Computed values

Task: estimate the PET-OMAD-S+D3(BJ) (machine-learned potential) result for 2H-WSe2 [P63/mmc] (remark: without LO-TO splitting).
Answer: ω_max(Γ) 313 cm^-1
In experiments on it, the highest zone-centre phonon is 310 cm⁻¹ (resonant Raman scattering).

Task: estimate the r2SCAN meta-GGA result for Ag3AuTeSe [R3, rhombohedral] (biaxially strained by +0.8% in the (0001) plane).
Answer: cell volume per atom 24 Å³ per atom

Task: estimate the PET-OMAD-S+D3(BJ) (machine-learned potential) result for CuInSiS4 [I-4, tetragonal].
Answer: G_Hill 22.19 GPa, VRH-averaged elastic modulus E 57.66 GPa, C11 68.60 GPa, C12 27.20 GPa, C13 44.54 GPa and C33 65.81 GPa

Q: What does r2SCAN meta-GGA give for HgZn4S4Se [R3m, rhombohedral]?
A: The electron effective mass m* is 0.14 m_e.

Q: What does DFT (PBEsol) give for HgInGaTe4 [I-4, tetragonal]?
A: The hole eff. mass (directional harmonic avg.) is 0.135 m_e, the G_Hill is 16.55 GPa, the VRH-averaged elastic modulus E is 41.80 GPa, the C11 is 43.78 GPa and the C12 is 23.82 GPa.

Task: estimate the DFT-LDA result for Al2Ga2N2AsSb [Pmm2, orthorhombic].
Answer: DOS within ~0.4 eV of EF 0.177 states/eV per atom and highest phonon frequency at q = 0 for the cell used in the calculation 763.6 cm^-1

Q: What does DD-RSH-CAM give for Ca2CdO3 [P-3m1, trigonal]?
A: The calculated energy band gap is 5.2 eV.

Task: estimate the r2SCAN meta-GGA result for HfTaNbMo3 [Cmm2, orthorhombic] (fixed TiTaNbMo3 cell).
Answer: calculated energy band gap 0.0 eV

Task: estimate the r2SCAN+SOC result for CoNi3Si8 [Cmmm, orthorhombic].
Answer: DOS within ~0.4 eV of EF 0.164 states/eV per atom

Task: estimate the AM05 result for Li4CuNCl2 [Immm, orthorhombic].
Answer: electron effective mass m* 0.46 m_e

Q: What does GFN1-xTB (tight binding) give for GaAl2P3 [Immm, orthorhombic] (remark: without LO-TO splitting)?
A: The ω_max(Γ) is 257 cm^-1.

Task: estimate the DFT (PBEsol) result for InGa2BP4 [R3m] (remark: without LO-TO splitting).
Answer: ω_max(Γ) 718 cm^-1